Calculated properties

FeIrYB2 [I-4m2] | HISS | density of states within about 0.2 eV of the Fermi energy: 0.127 states/eV per atom
Pt3CoCa2 [R-3m] | DFT-HSE06 (remark: not the ground state) | volume: 18 Å^3/atom
La8P3NS3 [R-3m], (10-10)-plane biaxial strain: +2% | PET-OMat-S (machine-learned potential) | strain-induced change in total energy: 8.720 meV/atom | average in-plane normal stress (+ tensile, − compressive): 2.321 GPa
SnInCu [R-3m] | WC | density of states within about 0.2 eV of the Fermi energy: 0.380 states/eV per atom
germanium carbide [P63/mmc], -2.4% axial strain in the [0001] direction | TASK | computed lowest direct band-gap energy E_dir: 0.909 eV
InPdF6 [P-1], -1.2% axial strain in the [100] direction | DFT-r2SCAN | longest Pd–neighbour distance in the first coordination sphere: 2.140 angstrom | mean transverse normal strain: 0.270 %
C15 uranium dialuminide, +2.4% axial strain in the [001] direction | BEEF-vdW | total magnetic moment per atom: 1.0 Bohr magnetons per atom
α-V2O5 [Pmmn] | PET-OMAD-S+D3(BJ) (machine-learned potential) (remark: doubtful: it relaxed to a cell whose proportions differ from the given one's by over 8%) | volume: 12 Å^3/atom [observed: volume = 12.80 Å³/atom (292 K, diffraction)]
SnAl2GaLa2 [P-6m2], P-6m2 ordering, 25% unlike pairs | DFT-r2SCAN | density of states within about 0.4 eV of the Fermi energy: 0.419 states/eV per atom
C11H15CuCl2N2O2 [P1], at 4 GPa | r²SCAN+D3(BJ) (remark: doubtful: two programs disagree under rVV10) | shortest H nearest-neighbour distance: 0.976 angstrom
Sn2Cd2PSb3 [C2], (001)-plane biaxial strain: +2.4% | DFT-r2SCAN | volume: 33 Å^3/atom
Zn3HgCdSe5 [Imm2], (001)-plane biaxial strain: +3% | DFT-r2SCAN | volume: 26 Å^3/atom
AlB2-type titanium diboride [P6/mmm], +3.6% axial strain in the [11-20] direction | DFT-r2SCAN | unit cell dimension a: 3.048 angstrom | unit-cell edge length c: 3.201 angstrom | theoretical density: 4.401 g/cm³ | mean distance to the closest neighbouring atom: 1.953 angstrom | shortest Ti nearest-neighbour distance: 2.364 angstrom | longest Ti–neighbour distance in the first coordination sphere: 2.404 angstrom [observed: unstrained TiB2 (AlB2 type, P6/mmm): a = 3.03, c = 3.23 Å; unstrained TiB2 (P6/mmm): density = 4.5 g/cm³ (whisker)]
RbTl2AsF6 [Fm-3m] | DFT-PBEsol | computed lowest direct band-gap energy E_dir: 2.792 eV
Ga2HgCoSr [P4/mmm] | PBEsol+DMFT | long-time d-shell moment in the paramagnet (maximum over sites): 0.175 Bohr magnetons | largest instantaneous d-shell moment m_inst: 1.367 Bohr magnetons | ratio of the quasiparticle effective mass to the band mass: 1.199
AlCo4Mn2Ge [P4/mmm], -1.5% axial strain in the [001] direction | DFT-PBEsol | total magnetic moment per atom: 1.1 Bohr magnetons per atom
WNb [Amm2], -1.6% axial strain in the [001] direction | MACE-MPA-0 (machine-learned potential) | volume: 17 Å^3/atom
SnTiO3 [I4/m] | DFT-PBEsol | ΔHf: -2.4 eV atom⁻¹
CoLa [P63/mmc], (0001)-plane biaxial strain: +1% | DFT-r2SCAN | computed band-gap energy: 0.0 eV
Y2TeO6 [I-42m] | DFT (LDA) | conduction-band effective mass: 0.60 m0
Al7P6Sb [Cm], -0.75% uniaxial strain along [010] | DFT-PBEsol (remark: doubtful) | conduction-band effective mass: 0.31 m0
CoMoTa [I4mm] | DFT-PBEsol (remark: without LO-TO splitting) | highest phonon wavenumber at q = 0 (without LO–TO splitting): 205 cm-1
Al10Cu2MoW3 [P4/mmm] | DFT-r2SCAN | unit cell dimension a: 5.313 angstrom | unit-cell edge length c: 8.199 angstrom | theoretical density: 7.493 g/cm³ | mean distance to the closest neighbouring atom: 2.656 angstrom | shortest Cu nearest-neighbour distance: 2.657 angstrom | longest Cu–neighbour distance in the first coordination sphere: 2.714 angstrom
NbZrSr2O6 [I4/m] | DFT-PBEsol | density of states within about 0.2 eV of the Fermi energy: 0.233 states/eV per atom